Calculated properties

Calculations on SnSeO (P31) (biaxially strained by +1% in the (0001) plane) with mBJ yield an electron effective mass m* of 0.41 m_0.
With HSE06+D3, we obtain for perfluoropentacene (C2/m) a theoretical energy gap of 3.09 eV. Measurements on C22F14 (P21/c) find a band gap of 2.5 eV (film, 10 nm).
Calculations on AlCo2W (Fm-3m) with TM (remark: doubtful) yield an enthalpy of formation of -0.20 eV atom⁻¹.
Calculations on HfZrVS6 (R3) with r2SCAN+D3(BJ) yield a volume of 20.7 A^3/atom.
Calculations on Mn2Fe3Al4 (P-3m1) with LDA yield a D(E) averaged from about 0.2 eV below to about 0.2 eV above EF of 0.924 states/eV per atom, a spin polarisation near the Fermi level of -20.18 % and a largest on-site spin moment of 1.469 μ_B.
With PET-OMat-S+D3(BJ) (machine-learned potential), we obtain for C2H4N2S2 (P21/c) (under 4 GPa pressure) a frequency of the lowest Γ-point optical mode (negative values denote imaginary frequencies) of 96.29 cm-1.
With GFN1-xTB (tight binding), we obtain for SnSi5Ge6 (C222) a directional harmonic mean hole mass ⟨1/mh*⟩⁻¹ of 0.171 m_0.
Calculations on SnPb4S4Te (I4mm) (ε_[100] = +0.5%, uniaxial) with r2SCAN yield an electron effective mass m* of 0.22 m_0.
With MACE-MPA-0 (machine-learned potential), we obtain for AlCoFe (P63/mmc) a frequency of the lowest Γ-point optical mode (negative values denote imaginary frequencies) of -175.6 cm-1.
With rev-vdW-DF2, we obtain for lead(II) sulfide (P63mc) (biaxially strained by -2% in the (0001) plane) a volume of 29.2 A^3/atom. In experiments on unstrained PbS (Fm-3m), the volume is 25.91 Å³/atom (150 K, diffraction).
Calculations on Cu2MgSiTe4 (Amm2) (constrained to the MgCu2GeTe4 lattice) with r2SCAN yield a D(E) averaged from about 0.2 eV below to about 0.2 eV above EF of 0.254 states/eV per atom.
With Stillinger-Weber (force field), we obtain for ZnHgCdS3 (P3m1) (remark: without LO-TO splitting) a highest Γ-point phonon frequency of 445 cm-1.